First-principles data

tetragonal BaAg₂TlSe₄ (I4̄2m, No. 121); PET-OMAD-S (machine-learned potential) (remark: without LO-TO splitting); highest optical phonon frequency at Γ 190 1/cm
hexagonal OsO₂F₄ (P6₁, No. 169), (0001) in-plane biaxial strain of +1%; rVV10 (remark: without LO-TO splitting); highest optical phonon frequency at Γ 958 1/cm
tetragonal Pb₃Cd₂S₅ (I4/mmm, No. 139); MACE-MPA-0 (machine-learned potential) (remark: without LO-TO splitting); highest optical phonon frequency at Γ 279 1/cm
Ag7Ga2 (P-3m1); PET-OMat-S (machine-learned potential) (remark: without LO-TO splitting); highest optical phonon frequency at Γ 162 1/cm
tetragonal Rb₂SrCdBi₂ (P4̄m2, No. 115); PET-OMAD-S (machine-learned potential) (remark: without LO-TO splitting); highest optical phonon frequency at Γ 139 1/cm
tetragonal CBrN (P4/nmm, No. 129); vdW-DF3-opt1 (remark: without LO-TO splitting); highest optical phonon frequency at Γ 2204 1/cm; vs observed: CBrN (Pmmn): highest zone-centre phonon 2190 cm⁻¹ (polycrystal, 78 K, Raman)
tetragonal YSc₂ZnN (P4/mmm, No. 123); DFT-HSE06 (remark: without LO-TO splitting); highest optical phonon frequency at Γ 451 1/cm
cubic Cs₂NaAgF₆ (Fm3̄m, No. 225); DFT (LDA) (remark: without LO-TO splitting); highest optical phonon frequency at Γ 454 1/cm